ordered SnSi2.5Ge0.5C3 (space group R3m) (pressurized to 2.5 GPa) was studied in r2SCAN meta-GGA, where its lattice constant a equals 3.278 Å, its c-axis lattice parameter equals 58.39 Å, its mass per unit volume equals 4.790 g/cm^3, its average nearest-neighbor distance equals 1.945 Å, its minimum first-shell distance around C equals 1.818 Å and its first-shell C bond distance (max.) equals 2.200 Å. Within r2SCAN meta-GGA, Ba2FePtN (space group P4/mmm) (pressurized to 4 GPa) is found to have a lattice constant a of 5.568 Å, a c-axis lattice parameter of 3.628 Å, a mass per unit volume of 7.967 g/cm^3, an average nearest-neighbor distance of 2.504 Å and an average Fe-site bond length (2 nearest neighbors) of 1.814 Å. Measurements on unstrained WB (α, tetragonal, I41/amd) find a density of 16 g/cm³ (theoretical density). Measurements on unstrained WB (α-MoB type, tetragonal, I41/amd) find a = 3.115, c = 16.92 Å. MoB-type WB ((110)-plane biaxial strain: +1%) was studied in r2SCAN meta-GGA, where its lattice constant a equals 3.139 Å, its c-axis lattice parameter equals 17.07 Å, its mass per unit volume equals 15.37 g/cm^3, its average nearest-neighbor distance equals 2.101 Å, its minimum first-shell distance around B equals 1.892 Å and its first-shell B bond distance (max.) equals 1.892 Å. Sc2ZnGeO5 (space group P3m1) was studied in r2SCAN+rVV10, where its lattice constant a equals 3.197 Å, its c-axis lattice parameter equals 12.28 Å, its mass per unit volume equals 4.706 g/cm^3 and its average nearest-neighbor distance equals 2.130 Å. Within r2SCAN meta-GGA, Ca3MgO12 (space group C2) is found to have a lattice constant a of 12.64 Å, a b-axis length of 5.592 Å, a c-axis lattice parameter of 5.768 Å, a mass per unit volume of 3.073 g/cm^3, an average nearest-neighbor distance of 1.663 Å and a cell angle beta (conventional cell) of 116.8 deg. TaCu (space group Pm-3m) was studied in DFT (PBEsol), where its lattice constant a equals 3.087 Å, its mass per unit volume equals 13.81 g/cm^3, its average nearest-neighbor distance equals 2.673 Å and its minimum distance from Cu to any other atom equals 2.673 Å. Within r2SCAN meta-GGA, LaHfSbO6 (space group P312) is found to have a lattice constant a of 5.383 Å, a c-axis lattice parameter of 5.148 Å, a mass per unit volume of 6.878 g/cm^3, an average nearest-neighbor distance of 2.055 Å, a minimum first-shell distance around Sb of 1.993 Å and a first-shell Sb bond distance (max.) of 1.993 Å. Measurements on BaTi2O5 (Pnma) find a = 10.238, b = 3.927, c = 10.928 Å (diffraction, on the paper's own axes). Measurements on unstrained BaTi2O5 (monoclinic, C2) find a density of 5.2 g/cm³ (single crystal). Within r2SCAN meta-GGA, BaTi2O5 (space group Pnma) (-0.8% strain applied along the [010] axis) is found to have a lattice constant a of 10.32 Å, a b-axis length of 3.893 Å, a c-axis lattice parameter of 10.96 Å, a mass per unit volume of 4.721 g/cm^3, an average nearest-neighbor distance of 1.945 Å and a minimum first-shell distance around Ba of 2.720 Å. Within DFT (PBEsol), FeCo2PtN (space group P4/mmm) (pressurized to 6 GPa) is found to have a lattice constant a of 3.713 Å, a c-axis lattice parameter of 3.788 Å, a mass per unit volume of 12.17 g/cm^3, an average nearest-neighbor distance of 2.018 Å, a minimum first-shell distance around Co of 1.856 Å and a first-shell Co bond distance (max.) of 1.856 Å. Within r2SCAN meta-GGA, ZnInPO (space group Pmc21) is found to have a lattice constant a of 3.886 Å, a b-axis length of 6.203 Å, a c-axis lattice parameter of 5.891 Å, a mass per unit volume of 5.312 g/cm^3, an average nearest-neighbor distance of 2.156 Å and a minimum first-shell distance around P of 2.296 Å. Within r2SCAN meta-GGA, Sc4Te3Se (space group Cmmm) (+2.4% uniaxial strain along [100]) is found to have a lattice constant a of 8.405 Å, a b-axis length of 11.60 Å, a c-axis lattice parameter of 4.024 Å, a mass per unit volume of 5.433 g/cm^3, an average nearest-neighbor distance of 2.795 Å and a minimum first-shell distance around Sc of 2.661 Å. Within r2SCAN meta-GGA, ScFeSi (space group Pnma) is found to have a lattice constant a of 6.530 Å, a b-axis length of 4.032 Å, a c-axis lattice parameter of 6.596 Å, a mass per unit volume of 4.930 g/cm^3 and an average nearest-neighbor distance of 2.431 Å. In the lab, unstrained Mn5Ge3 (hexagonal D8_8 (Mn5Si3 type), P63/mcm) shows a = 7.184, c = 5.053 Å (300 K, diffraction). D88 Mn5Ge3 ((0001)-plane biaxial strain: +1.2%) was studied in DFT (PBEsol), where its lattice constant a equals 7.107 Å, its c-axis lattice parameter equals 4.865 Å, its mass per unit volume equals 7.687 g/cm^3, its average nearest-neighbor distance equals 2.441 Å, its minimum first-shell distance around Mn equals 2.433 Å and its first-shell Mn bond distance (max.) equals 3.022 Å. CO2 (space group P42/mnm) (at 0.5 GPa) was studied in HSE06+D3 (remark: doubtful: two programs disagree under rVV10), where its lattice constant a equals 4.249 Å. YNbIr2Sb2 (space group Pmn21) was studied in HSE06 hybrid DFT, where its lattice constant a equals 4.476 Å, its b-axis length equals 8.969 Å, its c-axis lattice parameter equals 6.326 Å, its mass per unit volume equals 10.59 g/cm^3 and its average nearest-neighbor distance equals 2.626 Å. MnFeIr2Co2In2 (space group P-4m2) (ordering with P-4m2 symmetry, 100% of pairs unlike) was studied in r2SCAN meta-GGA, where its lattice constant a equals 4.353 Å, its c-axis lattice parameter equals 6.157 Å, its mass per unit volume equals 12.00 g/cm^3 and its average nearest-neighbor distance equals 2.655 Å.